Formula; Space group; Case; Functional; Remark; Result; measured
Ge6SnSe8; R-3; -; r2SCAN+rVV10; -; average volume per atom 25.9 Å³/atom; -
HfO2; I4_1/amd; on the lattice of AmO2; DFT (PBEsol); -; "⟨dNN⟩ 2.170 Å; ⟨d⟩ from the Hf site to its 6 NNs 2.192 Å"; -
ReMo2S4Se2; Cm; -; r2SCAN+D3(BJ); -; enthalpy of formation -0.73 eV per atom; -
CsBS2; Immm; -; DFT (r2SCAN); -; computed direct band gap 3.430 eV; -
Mo2SSeTe2; P3m1; -; DFT-LDA; doubtful: it includes the strain energy of another functional's geometry; enthalpy of formation -0.54 eV per atom; -
Ti3SiO; Pm-3m; -; optB88-vdW; doubtful: it includes the strain energy of another functional's geometry; enthalpy of formation -1.37 eV per atom; -
AlAuAg2; P4/mmm; -; PET-OMAD-S (machine-learned potential); -; "C44 36.11 GPa; ν_VRH 0.383; longitudinal wave velocity of the polycrystalline aggregate 3.783 km/s; transverse sound velocity vt of the polycrystalline aggregate 1.649 km/s; elastic-constant Debye temperature TD 218.7 K"; -
Hg2Ca3As4; C2/m; -; DFT-LDA; -; average volume per atom 21.9 Å³/atom; -
InCo4NiSe8; F-43m; -; optB88-vdW; doubtful: it includes the strain energy of another functional's geometry; enthalpy of formation -0.30 eV per atom; -
FeLiNa2H6; Fm-3m; -; PET-OMat-S (machine-learned potential); -; "longitudinal wave velocity of the polycrystalline aggregate 6.030 km/s; transverse sound velocity vt of the polycrystalline aggregate 3.573 km/s; elastic-constant Debye temperature TD 562.2 K"; -
MgVF6; C2/m; -; DFT (r2SCAN); -; average volume per atom 13.1 Å³/atom; -
CdAg4As2; R-3m; on the lattice of MgAg4As2; MS-PBEl; -; DOS within ~0.2 eV of EF 0.213 states/eV per atom; -
In2Au5Co; Pmm2; -; MACE-MPA-0 (machine-learned potential); -; lowest zone-center optical phonon frequency (negative if imaginary) 38.97 1/cm; -
CuCo4Ta; F-43m; -; TM; doubtful; magnetization M 0.50 μ_B/atom; -
InBi2S4I; C2/m; -; hybrid DFT (HSE06); -; electron effective mass m* 0.36 m₀; -
PbFCl-type LaSF; -; +1% biaxial strain in the (001) plane; DFT (PBEsol); -; average volume per atom 18.6 Å³/atom; unstrained LaSF (P4/nmm): volume = 18.96 Å³/atom (diffraction)